DFT results

formula  space group  case  method  remark  result  experimental value
MnIr$_{3}$  No. 221  -  OFR2  -  volume per atom 13.6 Å³ per atom  -
Sr$_{3}$Ta$_{2}$ZrO$_{9}$  No. 164  -  DFT-PBEsol  -  bulk modulus B$_{0}$ 185 GPa  -
RbTe  No. 189  -  DFT-PBEsol  -  hole effective mass (harmonic mean over directions) 1.185 mₑ  -
Sc$_{5}$Ni  No. 12  at 4 GPa  DFT (r2SCAN)  -  near-Fermi-level density of states (DOS, window half-width ≈ 0.2 eV) 1.186 states/eV per atom  -
C2CuN2Se2  C2/m  -  HSE06+D3(BJ)  -  net spin moment 0.14 μB/atom  -
K3SbO4  P-43n  -  DFT (r2SCAN)  -  electron effective mass m* 0.50 mₑ  -
Ba2SnTe3  C2/c  at 1.5 GPa  DFT-PBEsol  -  calculated bandgap 1.43 eV  -
Ag$_{2}$VPO$_{6}$  No. 12  +1% biaxial strain in the (100) plane  PET-MAD-S 1.6 (machine-learned potential)  -  elastic strain energy 1.468 meV/atom; avg. in-plane stress (+ = tension) 1.888 GPa  -
Ta$_{6}$Mo  No. 139  at 6 GPa  DFT-PBEsol  -  volume per atom 16.8 Å³ per atom  -
BaGe$_{5}$  No. 191  -  MACE-MPA-0 (machine-learned potential)  -  lowest q = 0 optical phonon frequency ν$_{opt}$ (minus sign if imaginary) 45.95 1/cm  -
Pb2MgSi2O7  P-421m  -  hybrid DFT (HSE06)  -  calculated minimum direct band gap 4.078 eV; hole effective mass (harmonic mean over directions) 2.435 mₑ  -
HfMo$_{3}$V$_{2}$N$_{6}$  No. 156  -  MACE-MPA-0 (machine-learned potential)  -  lowest q = 0 optical phonon frequency ν$_{opt}$ (minus sign if imaginary) 68.94 1/cm  -
CuTi2Sb3  P-4m2  on the lattice of CuTa2Sb3  DFT (r2SCAN)  -  C$_{33}$ 167.1 GPa; C$_{44}$ 47.38 GPa; Poisson's ratio (Voigt–Reuss–Hill average) 0.265; longitudinal sound velocity v$_{l}$ (polycrystalline) 4.904 km s⁻¹; v$_{t}$ (polycrystal) 2.772 km s⁻¹; θ$_{D}$ from elastic constants 340.0 K  -
WTiSSe$_{3}$  No. 12  at 0.5 GPa  r²SCAN+D3(BJ)  -  volume per atom 20.4 Å³ per atom  -
LiCd$_{2}$GaSe$_{4}$  No. 121  -  WC  -  hole effective mass (harmonic mean over directions) 0.311 mₑ  -
C$_{18}$H$_{10}$Cl$_{2}$Bi$_{2}$  No. 14  -  rVV10  -  electron effective mass m* 1.64 mₑ  -
CuBiO2  Pma2  at 10 GPa  rev-vdW-DF2  -  volume per atom 13.0 Å³ per atom  -
Co$_{3}$Pt$_{3}$Cu  No. 8  -  DFT (r2SCAN)  -  volume per atom 13.1 Å³ per atom  -
monoclinic zirconium dioxide  No. 14  -  G0W0+BSE  -  refractive index n at 589 nm with electron-hole interaction 2.291  refractive index 2.2 (baddeleyite, at 589 nm)
Cs$_{3}$LiPd$_{2}$H$_{4}$  No. 38  -  PET-MAD-S 1.6+D3(BJ) (machine-learned potential)  without LO-TO splitting  highest Γ-point phonon frequency 1735 1/cm  -
Cs$_{4}$F$_{3}$Br  No. 47  -  WC  -  calculated bandgap 4.54 eV  -
TiTe (titanium monotelluride)  No. 187  -  HISS  -  calculated bandgap 0.00 eV  -
HfSn$_{3}$S$_{6}$Se$_{2}$  No. 5  -  hybrid DFT (HSE06)  -  calculated minimum direct band gap 1.026 eV  -
CS$_{2}$ (carbon disulfide)  No. 64  -  rVV10  -  calculated minimum direct band gap 2.667 eV  -
Co$_{2}$Pt$_{2}$Ni$_{3}$Al$_{7}$  No. 123  +1% biaxial strain in the (001) plane  SevenNet-0 (machine-learned potential)  -  elastic strain energy 0.660 meV/atom; avg. in-plane stress (+ = tension) 0.796 GPa  -
Pb$_{2}$LaNbO$_{6}$  No. 12  -  hybrid DFT (HSE06)  -  volume per atom 15.5 Å³ per atom  -
Zr$_{6}$W  No. 148  -  PET-OMAD-S (machine-learned potential)  -  C$_{11}$ 121.3 GPa; C$_{12}$ 79.13 GPa; C$_{13}$ 68.11 GPa; C$_{33}$ 119.3 GPa; C$_{44}$ 2.83 GPa  -
Cu2HgGeS2Te2  C2  -  DFT (r2SCAN)  -  average Ge-site bond length (4 nearest neighbors) 2.453 Å  -
CO$_{2}$ (carbon dioxide)  No. 60  at 4.5 GPa  DFT (LDA)  -  volume per atom 10.5 Å³ per atom  CO2 (Pa-3) at ambient pressure: volume 14.82 Å³/atom (150 K, diffraction)
orthorhombic vanadium(V) oxide  No. 59  +4.5% shear strain between [001] and [010]  DFT (r2SCAN)  -  electron effective mass m* 2.77 mₑ  -
ScPd$_{5}$Sb  No. 123  -  DFT (LDA)  doubtful: it includes the strain energy of another functional's geometry  formation energy per atom -0.66 eV atom⁻¹  -
NbZrTi$_{2}$O$_{8}$  No. 89  -  SevenNet-l3i5 (machine-learned potential)  -  volume per atom 10.6 Å³ per atom  -